Simulation summary

r²SCAN+rVV10 predicts that Ta3AlB8 (P6/mmm) has a calculated E_gap of 0.00 eV.
DFT-PBEsol predicts that RhPt (P4/mmm) has an electrical resistivity at 300 K of 6.1 uOhm cm.
DFT-r2SCAN predicts that barium gallate (P2₁) (constrained to the SrGa₂O₄ lattice) has a static dielectric constant ε_0 of 8.5.
DFT-PBEsol predicts that BaZrSb₂O₈ (P3̄m1) (constrained to the BaZrP₂O₈ lattice) (remark: without LO-TO splitting) has a highest Γ-point phonon frequency of 1071 cm-1.
DFT-PBEsol gives Mg2HgCd2S5 (I-4m2) (at 1.5 GPa) (remark: doubtful) a static dielectric constant ε_0 of 9.9.
optPBE-vdW predicts that Ta₂NiSi₂ (Immm) has a density of states within about 0.2 eV of the Fermi energy of 0.255 states/eV per atom.
PET-OMat-S (machine-learned potential) gives ordered PbSe₁.₅S₀.₅ (Pm) (remark: doubtful: the cell and its end members may not have kept one structure) an energy relative to the composition-weighted average of PbSe₂ and PbS₂ in their Pnnm forms of 7.469 meV per atom.
DFT-r2SCAN gives WTiSi3C5 (P3m1) (-0.8% uniaxial strain along [11-20]) (remark: doubtful: the cells may differ in a second way, such as a distortion that only some of them made, so their differences needn't come from the stated change) a density of states within about 0.2 eV of the Fermi energy of 0.241 states/eV per atom, an energy relative to the unstrained structure of -0.864 meV per atom and a stress along the uniaxial loading direction (positive for tension) of -1.344 GPa.
DFT-PBEsol predicts that MnFeInGa (Pmmm) has a lowest Γ-point phonon frequency excluding acoustic modes (imaginary reported as negative) of 111.8 cm-1.
DFT-HSE06 gives YScCu₂ (P4/mmm) a lowest Γ-point phonon frequency excluding acoustic modes (imaginary reported as negative) of 101.4 cm-1.
DFT-r2SCAN gives Sc₂NbB₆ (P6/mmm) an enthalpy of formation of -0.95 eV atom⁻¹.
DFT-r2SCAN predicts that ordered TiW₀.₂₅Mo₀.₇₅C (R3m) has a density of states within about 0.4 eV of the Fermi energy of 0.675 states/eV per atom.
DFT-PBEsol gives AgCuNi₂O₄ (P6̄m2) a lowest Γ-point phonon frequency excluding acoustic modes (imaginary reported as negative) of 48.78 cm-1.
Hartree-Fock gives RuSn₄P₄ (P1) a volume per atom of 24.0 Å³ per atom.
SCAN+rVV10 predicts that GdScO₂ (R3̄m) has an enthalpy of formation of -3.15 eV atom⁻¹.
DFT-r2SCAN gives CsMg₄PAs₂ (P4/mmm) (ε_biax = +2% in the (100) plane) a lowest Γ-point phonon frequency excluding acoustic modes (imaginary reported as negative) of 33.57 cm-1, an ε_∞ (isotropic average) of 6.137 and a directionally averaged long-wavelength refractive index of 2.477.
DFT-PBEsol predicts that AlPS₂Se₂ (C2) has an incompressibility of 23 GPa.
PET-MAD-S 1.6 (machine-learned potential) predicts that ordered Mg₀.₂₅Cd₀.₇₅Se₀.₂₅Te₀.₇₅ (Pmm2) (remark: without LO-TO splitting) has a highest Γ-point phonon frequency of 274 cm-1.
DFT-HSE06 gives half-Heusler TiPtGe (F-43m) (+0.8% biaxial strain in the (001) plane) a calculated E_gap of 1.59 eV.
TM predicts that ZnInF₆ (R3̄) (remark: doubtful: it includes the strain energy of another functional's geometry) has an enthalpy of formation of -2.11 eV atom⁻¹.
PET-OMAD-S+D3(BJ) (machine-learned potential) gives Ag2GaBSe4 (I-4) a single-crystal elastic constant C11 of 99.97 GPa, a single-crystal elastic constant C12 of 70.14 GPa, a single-crystal elastic constant C13 of 63.64 GPa, a single-crystal elastic constant C33 of 81.74 GPa and a single-crystal elastic constant C44 of -33.34 GPa.
DFT-PBEsol gives MgIr2Sn2 (P-3m1) (+1.5% biaxial strain in the (11-20) plane) a lowest Γ-point phonon frequency excluding acoustic modes (imaginary reported as negative) of 71.59 cm-1.
DFT-r2SCAN gives CrB-type niobium monoboride (Cmcm) a unit-cell parameter a of 3.297 Å, a length of lattice vector b of 8.745 Å, a c of 3.168 Å, a calculated density of 7.542 g/cm^3 and a mean nearest-neighbour distance of 2.147 Å. In experiments on it, a = 3.298, b = 8.724, c = 3.166 Å (diffraction, on the paper's own axes) and the density is 7.5 g/cm³.
MACE-MPA-0 (machine-learned potential) predicts that ScPt₂In (I4̄m2) has a volume per atom of 17.7 Å³ per atom.